We ran DFT-r2SCAN on CdScZr4 [Cmmm] (remark: doubtful: it relaxed to a cell whose proportions differ from the given one's by over 8%) and found that its volume is 22.9 Å³ per atom. We ran DFT-HSE06 on Nb5Ge [P2/m] and found that its volume is 17.3 Å³ per atom. When AgS4Sr2Y [P2/m] is calculated with r²SCAN+SOC, the volume is 24.4 Å³ per atom. When scheelite-type BaMoO4 (-0.75% (001) biaxial strain) is calculated with vdW-DF3-opt1, the volume is 16.2 Å³ per atom. Experiment gives unstrained BaMoO4 (I41/a) a volume of 16.67 Å³/atom (298 K, diffraction). When AsGa2N [P3m1] is calculated with DFT-r2SCAN, the volume is 16.7 Å³ per atom. When AlAu2InS2Se2 [C2] (-1% (010) biaxial strain) is calculated with DFT-r2SCAN, the volume is 24.7 Å³ per atom. When W3Ta8Mo [Immm] is calculated with HISS, the volume is 17.1 Å³ per atom. When In3PSb2 [P3m1] is calculated with r²SCAN+SOC, the volume is 31.9 Å³ per atom.